DFT results

Ga5PSb4 (space group No. 8) by DFT-r2SCAN -> atomic volume 26.9 Å³/atom
InZnPd10 (space group No. 12) by DFT (LDA) -> DOS within ~0.4 eV of E_F 1.058 states/eV per atom
HfPtPdZn (space group I-4m2) by PET-OMat-S (machine-learned potential) -> wavenumber of the lowest-lying optical phonon at the Brillouin zone centre (negative if imaginary) 102.2 cm^-1
NbMo4 (space group R-3m) by PET-OMat-S (machine-learned potential) -> C44 113.6 GPa, ν (Hill average) 0.319, longitudinal sound velocity v_l (polycrystalline) 6.101 km s⁻¹, S-wave velocity of the polycrystalline material 3.149 km s⁻¹, Debye temperature from elastic constants 414.5 K [measured: Nb0.2Mo0.8 (alloy, bcc, Im-3m): Debye temperature 461 K (calorimetric)]
O (space group P42/mnm) by DFT (LDA) -> atomic volume 12.2 Å³/atom
AlInTe3 (space group No. 12) by r²SCAN+D3(BJ) -> heat of formation -0.39 eV atom⁻¹
ZnRu3Si2 (space group No. 123) by r²SCAN-L -> DOS within ~0.2 eV of E_F 0.624 states/eV per atom
GaY (space group No. 63) by SevenNet-0 (machine-learned potential) -> atomic volume 24.1 Å³/atom [measured: volume 23.79 Å³/atom (diffraction)]
NiInF6 (space group No. 148), [0001] axis strained uniaxially by +3% by DFT-PBEsol (remark: doubtful) -> E_strain 2.195 meV/atom, σ (uniaxial, tension positive) 1.921 GPa
L10 PdMn (space group No. 123), biaxially strained by +1% in the (001) plane by SOGGA -> net magnetization 0.00 μB/atom
BaRh2Mg3 (space group P6/mmm) by r²SCAN+SOC -> atomic volume 22.1 Å³/atom
Ga2Hf (space group No. 191) by DFT-r2SCAN -> DOS within ~0.2 eV of E_F 0.148 states/eV per atom, mean carrier speed at the Fermi energy 5.892 10⁵ m/s